Calculated properties

cubic Al1 C1 Mn3 [#221]; DFT-LDA (remark: doubtful: it includes the strain energy of another functional's geometry); energy of formation: -0.05 eV/atom
tetragonal ordered Cd0.5Zn0.5S [#115], +1% uniaxial strain along [110]; DFT-LDA (remark: without LO-TO splitting); top optical phonon: 315 cm-1
rhombohedral As3 Ga7 P4 [#146]; DFT (PBEsol); lowest optical phonon at the zone centre (negative if imaginary): 85.29 cm⁻¹
orthorhombic N2 Ta1 V1 [#44]; DFT (PBE) (remark: doubtful); density of states within about 0.2 eV of the Fermi level: 0.089 states/eV per atom
triclinic As3 O14 P1 Si2 [#1], -1% biaxial strain in the (001) plane; RPBE; hole mass (harmonic mean over directions): 2.492 m_e
rhombohedral Ni3 O6 Se1 [#146]; PBE+U (remark: not the ground state); net moment: 0.60 μB/atom
hexagonal Al1 C2 Ta3 [#194]; DFT (PBEsol); volume: 13.1 Å³/atom; vs observed: volume = 13.18 Å³/atom (293 K, diffraction)
trigonal ordered In0.25Al0.75P0.5As0.5 [#156]; DFT (PBEsol); energy of formation: -0.39 eV/atom
orthorhombic Ni2 Pt1 [#71]; DFT (PBE); theoretical band gap: 0.00 eV
GdRu2Ge2 [I4/mmm], on the lattice of GdRu2Si2; DFT (PBEsol); density of states within about 0.2 eV of the Fermi level: 0.547 states/eV per atom; spin polarisation near the Fermi level: -8.61 %; largest spin moment on one atom: 6.805 μB
cubic Fe1 Si1 [#221]; DFT-LDA (remark: doubtful); density of states within about 0.2 eV of the Fermi level: 0.249 states/eV per atom
Ni3Fe [I4/mmm]; DFT (PBEsol); lattice constant a: 3.484 Å; lattice constant c: 6.970 Å; density: 9.101 g/cm³; mean distance to the nearest neighbour: 2.464 Å; shortest distance from Ni to its first shell of neighbours: 2.464 Å; longest distance from Ni to its first shell of neighbours: 2.464 Å
TiMoCo4 [F-43m]; PET-OMat-S (machine-learned potential); lowest optical phonon at the zone centre (negative if imaginary): -75.05 cm⁻¹
wurtzite CuCl [#186]; PW91; volume: 19.9 Å³/atom; vs observed: volume = 21.25 Å³/atom (diffraction)
PtCoNi2Si4 [Pm], -0.8% uniaxial strain along [010]; DFT (PBEsol); density of states within about 0.2 eV of the Fermi level: 0.273 states/eV per atom; energy relative to the unstrained cell: 0.310 meV/atom; uniaxial stress, positive in tension: -0.711 GPa
trigonal Al1 As2 B5 N4 [#156]; rVV10; density of states within about 0.4 eV of the Fermi level: 0.296 states/eV per atom
trigonal Ag3 Br2 Cl1 [#164]; SevenNet-0 (machine-learned potential) (remark: without LO-TO splitting); top optical phonon: 147 cm-1
trigonal Al1 Cu1 Ru1 [#156], at 9 GPa; DFT (r2SCAN); lattice constant a: 2.693 Å; lattice constant c: 6.080 Å; density: 8.335 g/cm³; mean distance to the nearest neighbour: 2.518 Å; mean distance from the Ru site to its 12 nearest neighbours: 2.634 Å
rhombohedral ordered In0.25Al0.75Sb [#160]; DFT (PBE); energy of formation: -0.17 eV/atom
trigonal Bi1 Hg1 I1 Zn1 [#156]; PBE+D3(BJ); density: 7.051 g/cm³; mean distance to the nearest neighbour: 2.782 Å; lattice constant a: 4.626 Å; lattice constant c: 7.648 Å; mean distance from the Bi site to its 4 nearest neighbours: 2.707 Å
wurtzite MgTe [#186]; r2SCAN+rVV10; theoretical smallest direct gap: 3.145 eV; vs observed: band gap = 3.49 eV (β, wurtzite, direct)
NaLiCu2Se2 [P4mm], +3% uniaxial strain along [001]; MACE-MPA-0 (machine-learned potential); lowest optical phonon at the zone centre (negative if imaginary): 67.36 cm⁻¹
monoclinic O6 Si2 Zr1 [#5], -2% uniaxial strain along [100]; DFT (PBE); hole mass (harmonic mean over directions): 3.597 m_e; energy relative to the unstrained cell: 1.514 meV/atom; uniaxial stress, positive in tension: -1.258 GPa
monoclinic Co1 Ge1 Ni3 Si3 [#6]; DFT (PBE); density of states within about 0.2 eV of the Fermi level: 0.288 states/eV per atom
alpha-FePO4 [#152]; optB88-vdW (remark: not the ground state); net moment: 0.83 μB/atom
cubic C3 Ge1 Si4 [#215], +2% uniaxial strain along [111]; DFT-LDA (remark: doubtful); density of states within about 0.2 eV of the Fermi level: 0.103 states/eV per atom
monoclinic ordered Hf0.25Zr0.75Si [#6]; PET-MAD-S 1.6 (machine-learned potential); bulk modulus: 132 GPa
tetragonal ordered Sr0.5Ca0.5ZrO3 [#123], on the lattice of SrCaTi2O6; mBJ; theoretical smallest direct gap: 4.740 eV
spinel MgGa2O4 [#227], -1% biaxial strain in the (001) plane; DFT (PBE); energy relative to the unstrained cell: 1.454 meV/atom; mean in-plane stress, positive in tension: -2.007 GPa
PdSnSb2 [R3m]; DFT (PBEsol); energy of formation: 0.06 eV/atom
tetragonal Mn3 N1 Pt1 [#115], -2.4% biaxial strain in the (001) plane; DFT-LDA; net moment: 0.00 μB/atom
matlockite-type BaFCl [P4/nmm], -0.5% uniaxial strain along [110]; DFT (PBE); mean transverse strain: 0.158 %